Simulation summary

AlGa5Mg2Li2 (R3m, No. 160) | r2SCAN | spectral width of the hyperbolic region: 0.00 eV | chroma: 4 | CIE 1976 lightness (L*): 85 | a* value: -2 | CIE b*: -4 | smallest principal plasma frequency ħω_p: 3.19 eV
BiGaO3 (Cm) | r2SCAN | average volume per atom: 13 Å³/atom
NbTi2Si (I-4, No. 82) | PBEsol | formation energy: -0.5 eV per atom
ZnIr4NbB4 (P1, No. 1) | r2SCAN | average volume per atom: 11 Å³/atom
Cs2CaF4 (I4/mmm) | DD-r²SCANH with spin-orbit coupling | offset of the lowest direct gap above the band gap computed with DD-r²SCANH: 0.14 eV
AlGaZnZr (Pmmm, No. 47) | r2SCAN | average volume per atom: 17 Å³/atom
BaCd2Sb2 (P-3m1) | r²SCAN+rVV10 | formation energy: -0.7 eV per atom
O3-ScNaO2 | DD-r²SCANH | offset of the lowest direct gap above the band gap computed with DD-r²SCANH: 0.73 eV
grimaldiite (chromium oxyhydroxide) (R-3m, No. 166) | r²SCAN+U | formation energy: -1.9 eV per atom; vs experiment: Cr2O3(H2O) (phase not stated): formation enthalpy = -358 kcal/mol (298 K)
AgPS3 (C2/m, No. 12) | r²SCAN+D4 | average volume per atom: 21 Å³/atom; vs experiment: volume = 21.13 Å³/atom (diffraction)
CrVO4-type indium phosphate | r2SCAN | magnetic moment: 0.0 μB/atom
In3LaO6 (R-3, No. 148) | HSE06 | calculated bandgap: 4.0 eV